Calculated properties

According to DFT-r2SCAN, MgIn2HfO6 (P-3m1) (uniaxial [11-20] strain of +0.75%) has a ⟨ε⊥⟩ of -0.259 %.

According to DFT (LDA), Ti2HfMoC4 (C2/m) (uniaxial [010] strain of -2.4%) has an electronic density of states near the Fermi level (within about 0.2 eV) of 0.344 states/eV per atom, a ΔE vs. the undeformed cell of 9.457 meV atom⁻¹ and a uniaxial stress (tension positive) of -12.23 GPa.

At the DFT-r2SCAN level, CsCu2Br3 (Cmcm) shows a theoretical lowest direct bandgap of 2.160 eV. As measured, it has an optical gap of 3.89 eV (powder, photoluminescence excitation peak at room temperature).

According to DFT-PBE, gadolinium(II) oxide (R3m) has a length of lattice vector a of 3.805 Å, a cell parameter along the c axis of 9.334 Å, a theoretical density of 7.374 g cm⁻³ and an average nearest-neighbor distance ⟨dNN⟩ of 2.328 Å.

According to DFT-PBEsol, Pb5CdTe6 (C2/m) ([100] axis strained by +2%, remaining dimensions unchanged) has a ΔE vs. the undeformed cell of 2.883 meV atom⁻¹ and a uniaxial stress (tension positive) of 1.417 GPa.

At the DFT-r2SCAN level, PrHg2 (P6/mmm) (remark: not the ground state; without LO-TO splitting) shows a highest-frequency Γ mode without LO–TO splitting of 133 cm^-1.

At the DFT-PBE level, dhcp copper shows an electronic density of states near the Fermi level (within about 0.2 eV) of 0.314 states/eV per atom.

According to PET-OMAD-S (machine-learned potential), Na4AgTl3 (P-4m2) has a min. optical phonon freq. at Γ (imag. as negative) of 26.08 cm^-1.

At the DFT-PBE level, Bi2FeGaO6 (R3) shows a maximum local spin moment of 3.932 Bohr magnetons.

At the PET-OMat-S (machine-learned potential) level, Mg3ZnGe2Si2N8 (P1) shows a formation energy of -0.8 eV per atom.

At the PBE0@PBE level, high quartz (silicon(IV) oxide) (uniaxial [0001] strain of +0.5%) shows a theoretical lowest direct bandgap of 8.306 eV. Experiment gives unstrained SiO2 (P42/mnm) an optical gap of 8.75 eV (single crystal, 290 K, optical absorption threshold).

At the DFT-PBE level, B2 common salt shows a theoretical density of 2.264 g cm⁻³, an average nearest-neighbor distance ⟨dNN⟩ of 3.031 Å, a length of lattice vector a of 3.500 Å and a closest interatomic contact involving sodium of 3.031 Å. In the lab, NaCl (halite, Fm-3m) shows a density of 2.16 g/cm³ (298 K).